First-principles data

DFT-PBE predicts that HgSe2Zn (R3m, no. 160) has an a of 4.233 Å and a cell length c of 20.94 Å.

rigid-ion Morse (force field) predicts that Ba2ZrSnO6 (P4/mmm) has an atomic volume of 14.4 Å^3/atom.

HSE06@PBE predicts that a 2D sheet of Mo2O8Zr (P-3m1, no. 164) (1L nanosheet) has a calculated VBM–CBM gap of 5.11 eV.

DFT (LDA) gives Ca6Ge2SO (Fm-3m) a ΔHf of -1.44 eV per atom.

DFT-PBEsol gives a 2D sheet of Mo3Se8Ta a work function of 5.37 eV.

DFT-PBEsol predicts that Mn3Ge (Pm-3m) has a D(E) averaged from about 0.4 eV below to about 0.4 eV above EF of 1.089 states/eV per atom, a spin polarization near EF of 47.61 % and a largest on-site spin moment of 1.677 Bohr magnetons. In the lab, Mn3Ge (D0_19, P63/mmc) shows an ordered moment of 2.4 μB (for Mn, 77 K, composition Mn3.4Ge).

DFT-r2SCAN predicts that A15 IrTi3 has an a of 4.999 Å. In the lab, it shows a = 5.009 Å (diffraction).

DFT-r2SCAN predicts that a neutral missing oxygen atom (site 4 of 4) in Ba2Cu2LaO7Tl (Pmm2, no. 25) (26-site supercell) has a D(E) averaged from about 0.4 eV below to about 0.4 eV above EF of 0.197 states/eV per atom.

PBE+D3(BJ) predicts that a neutral iodine-on-bromine antisite in BrI3Sn2 (P3m1, no. 156) (supercell size: 24 atoms, reference: pure elements) has a formation energy E_f of 0.27 eV.

DFT-PBE gives cadmium on the indium site (3-fold site) in AsIn2N (R3m, no. 160) (-2% biaxial strain in the (0001) plane (indexed on the ordered cell), 12.5% Cd doping) a D(E) averaged from about 0.4 eV below to about 0.4 eV above EF of 0.178 states/eV per atom.

DFT-PBEsol predicts that N substituting for O (site 4 of 4) in BaSrTi2O6 (P4mm) (4.17% N) has a total magnetization of the cell of 1.001 Bohr magnetons and a largest on-site spin moment of 0.365 Bohr magnetons.

DFT-PBE gives a neutral missing barium atom in cubic perovskite BaF3Li (supercell size: 40 atoms, reference: pure elements) a formation energy E_f of 12.41 eV.

DFT-PBE gives a (100)-oriented surface of FeGe2LaMn (I-4m2, no. 119) (d_slab = 4.1 Å) a total magnetic moment per atom of 0.99 μB/atom.

DFT (LDA) gives Co2GeSi (P4/mmm, no. 123) a calculated VBM–CBM gap of 0.00 eV.

DFT-PBEsol predicts that a (010)-oriented surface of B2FeNi (Pmn21, no. 31) (d_slab = 5.2 Å) (remark: doubtful: it includes the strain energy of another functional's geometry) has an E_surf of 2.80 J/m2.

DFT (LDA) gives GaInS2 (R3m, no. 160) (remark: without LO-TO splitting) a highest Γ-point phonon frequency of 333 cm^-1.